Simulation summary

As measured, unstrained MoGe2 (Pnma) has a volume of 15.65 Å³/atom (diffraction). PET-MAD-S 1.6 (machine-learned potential) gives beta-molybdenum digermanide (-1% biaxial strain in the (001) plane) a volume of 14.8 Å³/atom.
As measured, Li2MnS2O8 (P21/c) has a volume of 12.13 Å³/atom (298 K, diffraction). PBE+U predicts that marinite Li$_2$MnS$_2$O$_8$ has a volume of 12.6 Å³/atom.
PET-MAD-S 1.6 (machine-learned potential) predicts that monoclinic LiAgF$_2$ in Cm, no. 8 has a volume of 11.6 Å³/atom.
Experiment gives unstrained SiO2 (P6222) a volume of 13.23 Å³/atom (diffraction). GGA-PBEsol gives high quartz (silicon(IV) oxide) (+4.5% biaxial strain in the (0001) plane) a volume of 14.2 Å³/atom.
GGA-PBEsol gives cubic Ti$_4$CN$_3$ in Pm-3m, no. 221 (at 7.5 GPa) a volume of 9.2 Å³/atom.
RPBE gives Cd2SSe in P3m1 (P3m1 order with 17% unlike pairs) a volume of 29.2 Å³/atom.
PET-OMat-S (machine-learned potential) gives rhombohedral PdNiGe$_4$ in R-3m, no. 166 a volume of 17.2 Å³/atom.
MACE-MPA-0 (machine-learned potential) gives trigonal Au$_2$PbSnO$_4$ in P-3m1, no. 164 (at 10 GPa) a volume of 15.5 Å³/atom.